| formula | space group | system | functional | calculated VBM–CBM gap [eV] | experimental value |
|---|---|---|---|---|---|
| AlIn3C2O2 | P3m1 | - | r2SCAN | 0.00 | - |
| BiSb3Se2Te4 | Cm | two-dimensional (2D) nanosheet, 3 monolayers | r²SCAN+D3(BJ) | 0.39 | - |
| Ge2CO2 | I-4m2 | two-dimensional (2D) nanosheet, 5 monolayers | PBE+D3(BJ) | 1.48 | - |
| ordered Ta0.5Nb0.5P2(010) surface | Cm | 6.5 Å thick film | revTPSS | 0.00 | - |
| YIn2N3 | Cmcm | - | B3LYP | 1.79 | - |
| orthorhombic GeS | - | two-dimensional (2D) nanosheet, 2 monolayers | HSE06@PBE | 2.03 | GeS (Pnma): band gap 1.6 eV (nanostructure, 60 layers, absorption edge) |
| TiMo2Si6(001) surface | C222 | 13.0 Å thick film | r2SCAN | 0.00 | - |
| Sb2Te3 | R-3m | two-dimensional (2D) nanosheet, 3 monolayers | HSE06 | 0.41 | bulk Sb2Te3 (rhombohedral, R-3m): band gap 0.3 eV |